Computed values

Y₃HgInCl₁₂ in Cm, #8
functional: r2SCAN+rVV10 with independent particles and HSE06's gap
electronic permittivity by independent particles: 3.36
limiting solar efficiency of a film 500 nm thick: 7.3 %
absorption coefficient at 589 nm: 0.31 per μm

ZnBe₂S₃ in Imm2, #44
functional: r2SCAN
volume: 16.0 Å³ per atom

YbGa3 in Pm-3m
functional: r2SCAN
net moment: 0.00 μB per atom

half-Heusler hafnium nickel tin in F4̄3m, #216
functional: r2SCAN
theoretical band gap: 0.50 eV
experiment: band gap = 0.22 eV (half-Heusler, approximate, undoped)

AgInHfBr6 in R3, gap: HSE06, wavelength: 589, thickness: 500
functional: r2SCAN with independent particles and HSE06's gap, where absorption reaches 1 per μm
remark: by direct transitions alone, 0.09 eV above the indirect gap
photon energy at which absorption reaches 1 per μm: 2.98 eV

Y₅Ru₂ in C2/c, #15
functional: r2SCAN
energy of formation: -0.32 eV per atom
experiment: formation enthalpy = -191.1 kJ/mol (powder, direct synthesis calorimetry at 1473 K)

β-lithium gallate
functional: r2SCAN
hole mass in the heaviest direction: 4.25 mₑ
holes' distance to the next band at their edge: 0.09 eV
electrons' least distance to the next band, among the states near their edge: 3.13 eV
holes' least distance to the next band, among the states near their edge: 0.01 eV
distance from the electrons' edge to the other spin's: 0.00 eV
distance from the holes' edge to the other spin's: 0.00 eV

GaB₂P₃O₁₂ in I4̄, #82
functional: r2SCAN
volume: 11.6 Å³ per atom

PbHgSe₂ in P3m1, #156
functional: HSE06
theoretical band gap: 1.05 eV

CaTaN2 in Fd-3m
functional: r2SCAN
volume: 12.0 Å³ per atom

Ca₇Mg₆Si₁₄ in P6/mmm, #191
functional: r2SCAN
energy of formation: -0.34 eV per atom

NaLi₂BN₂ in I4/mmm, #139
functional: HSE06
volume: 10.4 Å³ per atom

OsSi (osmium monosilicide) in Pm3̄m, #221
functional: PBEsol
resistivity at 300 K: 4.2 μΩ cm

hexagonal tantalum diboride
functional: PBEsol
volume: 9.0 Å³ per atom
experiment: volume = 8.90 Å³/atom (diffraction)

CoRh(BO₃)₂ in R3̄, #148
functional: r2SCAN
density: 5.53 g/cm³
energy above competing phases: 20 meV/atom
cohesive energy: 5.79 eV/atom

AcCdSnH in P3m1
functional: HSE06
theoretical least direct gap: 1.18 eV